Simulation summary

We ran r²SCAN on Mn6Fe12Si18H [Pm] (no spin) and found that its volume is 10.1 Å³/atom.
We ran r2SCAN+rVV10 on Rh2SnAs [Pmn21] and found that its volume is 16.7 Å³/atom.
We ran r2SCAN+rVV10 on InKGe₄Se₁₀ [I4̄] and found that its volume is 35.9 Å³/atom.
We ran r²SCAN on LiMnP3O9 [P212121] and found that its volume is 11.4 Å³/atom.
We ran r2SCAN+rVV10 on Bi₄Ti₆KSb₄ [P6/mmm] and found that its volume is 25.9 Å³/atom.
We ran r²SCAN on Bi₂Sn₂Al₂Nb₃Ti₉K [C2/m] and found that its volume is 20.4 Å³/atom.
When SnInAu₃Pd₅ [C2/m] is calculated with r²SCAN, the volume is 16.6 Å³/atom.
When Hg₃B₂O₆ [R3̄c] is calculated with r²SCAN, the volume is 14.0 Å³/atom. Experimentally, it has a volume of 13.55 Å³/atom (293 K, diffraction).
We ran r2SCAN+rVV10 on GaCsSb₄Si₂Se₁₂ [P4̄2c] and found that its volume is 29.4 Å³/atom.
When Mn₇CrSi₂B₃ [Pmmn] is calculated with r²SCAN, the volume is 10.6 Å³/atom.
When Ag₂CsI₃ [Pnma] is calculated with PBE0, the volume is 42.9 Å³/atom. Experiment gives it a volume of 39.52 Å³/atom (diffraction).
We ran r²SCAN on BiSc₄Sb₃ [Pm3̄m] and found that its volume is 25.9 Å³/atom.
When Be₈Zn₈Ge₁₆PN₃₁ [P1] is calculated with B3LYP, the volume is 10.7 Å³/atom.
We ran r²SCAN on MnIrSi [Pnma] and found that its volume is 14.2 Å³/atom.
We ran vdW-DF-cx on Ba₂As [R3̄m] and found that its volume is 50.1 Å³/atom. In experiments on Ba2As (I4/mmm), the volume is 38.07 Å³/atom (diffraction).
We ran r2SCAN+rVV10 on TlSb3(N3)12 [P1] and found that its volume is 13.4 Å³/atom.
When Al₄Ru₄ZrSc [Cmmm] is calculated with r²SCAN, the volume is 15.0 Å³/atom.
When TiCaN₂ [I4̄2d] is calculated with r²SCAN, the volume is 14.3 Å³/atom. In experiments on TiCaN2 (Pmmn), the volume is 13.41 Å³/atom (293 K, diffraction).
We ran r2SCAN+rVV10 on W₂Li₃N₅ [Cmc2₁] and found that its volume is 12.3 Å³/atom.
When Li₂Ba₃O₈ [P1̄] is calculated with HSE06, the volume is 14.6 Å³/atom.
When CsScC6Te2 [P21/m] is calculated with r2SCAN+rVV10, the volume is 23.3 Å³/atom.
When Ca₃N₂ [C2/m] is calculated with r²SCAN, the volume is 18.4 Å³/atom.
We ran r2SCAN+U on Au₆MnCo₅O₁₂ [C2/m] and found that its volume is 11.2 Å³/atom.
We ran r²SCAN on Sr2Ir3Ga [R-3m] and found that its volume is 19.1 Å³/atom.